Computed values

r2SCAN run on Ce₂V₂C₃ (space group C2/m, no. 12) finished: total magnetic moment per atom = 0.00 μ_B/atom
PBEsol with the coupling to phonons run on Y₂ReOs₃ (space group P6₃/mmc, no. 194) finished: Sommerfeld coefficient = 33.58 mJ/(mol K²)
PBEsol run on WRe₄N (space group P3m1, no. 156) finished: phonon-limited resistivity along the most conductive direction at room temperature = 23.40 uOhm cm, electrical resistivity anisotropy ratio (max/min) = 4.64, resistivity of a square wire of width 8 nm at room temperature = 31.1 uOhm cm
r2SCAN run on K₂AgSbS₃ (space group P2₁3, no. 198) finished: DOS effective mass of electrons m_de = 5.60 m_e, electron effective mass in the lightest direction = 1.54 m_e, m*_e along the heaviest axis = 1.54 m_e, vertical energy gap from the conduction band edge to the next band up = 0.09 eV, m*_DOS,h = 12.55 m_e, minimum eigenvalue of the hole effective-mass tensor = 10.22 m_e
r²SCAN, of the electrons alone, at long wavelengths run on KMg₄As₃ (space group P4/mmm, no. 123) finished: Δn = 0.246, refr. index = 2.569
r2SCAN run on SrNiN (space group P42/mmc) finished: Allen-Dynes logarithmic average frequency ω_ln calculated with the r2SCAN functional = 27.4 meV, λ_ep⟨(ħω)²⟩ with the r²SCAN functional = 139 meV²
r²SCAN+rVV10 run on LaAuBi₂ (space group P4/nmm, no. 129) finished: spin polarization of the current (negative for minority spin) = 0.0 %, root-mean-square Fermi speed ⟨v_F²⟩^(1/2) = 7.63 10⁵ m/s, lowest plasma frequency ω_p along any direction = 2.72 eV, resistivity–mean free path product = 22.5 10⁻¹⁶ Ω m², ρλ along the best axis = 18.6 10⁻¹⁶ Ω m², ρ_0λ along the worst transport axis = 38.5 10⁻¹⁶ Ω m²
r²SCAN with spin-orbit coupling run on cubic nickel diphosphide, temperature: 300, doping: 20 finished: electron conductivity effective mass m*_c (n = 10²⁰ cm⁻³, T = 300 K) = 0.94 m_e, conductivity effective mass at a hole concentration of 10²⁰ cm⁻³ and 300 K = 0.23 m_e, p-type PF_max (300 K, τ = 10 fs) = 17.8 μW/(cm K²), p-type PF_max (best axis, 300 K, τ = 10 fs) = 17.8 μW/(cm K²)
HSE06 run on BiSBr (space group C2/m) finished: theoretical direct band gap = 2.53 eV [experiment: BiSBr (Pnma): smallest direct gap = 1.97 eV (nanostructure, diffuse reflectance)]
r2SCAN run on NiAs-type IrSn (space group P63/mmc) finished: volumetric mass density = 13.30 g cm⁻³, decomposition energy (negative if stable) = -20 meV/atom, cohesive energy per atom = 5.45 eV/atom, DOS(E_F) = 0.37 per eV per atom
r2SCAN run on Ba₃Ce₂O₇ (space group Cmc2₁, no. 36) finished: total magnetic moment per atom = 0.00 μ_B/atom
r2SCAN run on Rh5CdZnIn37 (space group P4), wavelength: 633, thickness: 10 finished: colour coordinate b* = 1, C* = 1, solar absorption efficiency of a flat surface = 26 %, daylight transmittance at a film thickness of 10 nm = 16 %, spectral bandwidth of optical hyperbolicity = 0.00 eV, reflectance contrast between polarisations at 633 nm = 4 points
r²SCAN+rVV10 run on CsW₃Se₉ (space group P1, no. 1) finished: V/N = 26.8 Å^3/atom
r2SCAN run on RbBS₈ (space group C2, no. 5) finished: theoretical band-gap energy = 1.89 eV
r²SCAN+rVV10 run on KI₂O₅F (space group Pc, no. 7) finished: total (electronic + ionic) dielectric constant = 10.2
r2SCAN run on Zn₂BeWN₄ (space group Pc, no. 7) finished: V/N = 11.0 Å^3/atom